## AlCr4CuSe8 in F-43m, ε_[110] = -2%, uniaxial
PET-OMat-S (machine-learned potential) results
V/N: 20.6 A^3/atom

## AlCuNiMo in P4mm
DFT (PBEsol) results
ΔE_f: -0.18 eV atom⁻¹

## Sn2Cd4STe5 in P3m1
DFT-LDA results
V/N: 26.5 A^3/atom

## Al2Ga2NSb3 in C2
LAK results
calculated bandgap: 0.54 eV

## Ru2SrO6 in P-31m
PET-OMAD-S (machine-learned potential) results
C44: 37.37 GPa
Poisson's ratio ν_H in the Hill approximation: 0.323
speed of sound (longitudinal, polycrystalline): 5.330 km/s
S-wave velocity of the polycrystalline material: 2.725 km/s
Debye temperature from elastic constants: 382.1 K

## LaTiO3 (lanthanum titanium trioxide) in P63/mmc
DFT (PBEsol) results
reflectance R at λ = 589 nm: 3.914 %
refractive index at a wavelength of 589 nm: 1.363
extinction coefficient k at 589 nm: 0.301
refractive index at a wavelength of 193 nm: 2.108
extinction coefficient k at 193 nm: 1.431

## Ta5Mo2 in C2/m
HSE06 hybrid DFT results
lowest zone-centre optic mode frequency (negative when imaginary): 90.54 1/cm

## Al4GaN2As3 in R3m
r2SCAN meta-GGA results
density of states N(E) averaged over approximately E_F ± 0.2 eV: 0.057 states/eV per atom

## NiFe in Pmma
PBEsol+DMFT results
largest paramagnetic-state d-shell local moment at long times: 1.979 μB
largest equal-time local magnetic moment of any d shell: 2.456 μB

## Fe4Ti3 in I4/mmm
DFT (PBEsol) results
remark: doubtful
ΔE_f: -0.14 eV atom⁻¹

## ordered Ti0.5Zr0.5O2 in C2/m, ε_[001] = +3%, uniaxial
DFT (PBEsol) results
calculated direct gap E_g,dir: 3.430 eV
lab value: unstrained Ti0.5Zr0.5O2 (alloy, Pbcn): band gap = 3.65 eV (diffuse reflectance at room temperature)

## Pd5AuBi4 in Immm, at 4 GPa
PET-OMat-S (machine-learned potential) results
V/N: 21.0 A^3/atom